{"formula": "Li2CrOF5", "sg": "Cm", "xc": "revPBE0", "volume [Å³/atom]": 11.9}
{"formula": "L12 NbIr₃", "case": "(001) plane strained biaxially by +1.5%", "xc": "AM05", "volume [Å³/atom]": 14.9, "measured": "unstrained NbIr3 (Pm-3m): volume 14.75 Å³/atom (diffraction)"}
{"formula": "In5AlSb6", "sg": "R3", "xc": "DFT (r2SCAN)", "volume [Å³/atom]": 34.1}
{"formula": "Zn₂TaN₃", "sg": "Cmc2₁", "xc": "hybrid DFT (HSE06)", "volume [Å³/atom]": 12.7}
{"formula": "Zn₃HgSe₄", "sg": "Amm2", "xc": "DFT (LDA)", "volume [Å³/atom]": 24.5}
{"formula": "ZrOTe", "sg": "P4/nmm", "xc": "DFT-PBEsol", "volume [Å³/atom]": 19.4}
{"formula": "Tl₃SbS₃", "sg": "R3m", "xc": "DFT-PBEsol", "volume [Å³/atom]": 26.7}
{"formula": "Sc₄Ga₃Si₅", "sg": "Cm", "xc": "hybrid DFT (HSE06)", "volume [Å³/atom]": 17.3}
{"formula": "SiO₂ (silica)", "sg": "C2", "xc": "DFT-PBEsol", "volume [Å³/atom]": 17.2, "measured": "SiO2 (P3221): volume 12.58 Å³/atom (298 K, diffraction)"}
{"formula": "Cd₃STe₂", "sg": "Cmc2₁", "xc": "SG4", "volume [Å³/atom]": 30.7}
{"formula": "Ti₂C (dititanium carbide)", "sg": "P-3m1", "xc": "hybrid DFT (HSE06)", "volume [Å³/atom]": 13.1}
{"formula": "Ge₄C", "sg": "C2/m", "xc": "DFT (r2SCAN)", "volume [Å³/atom]": 18.0}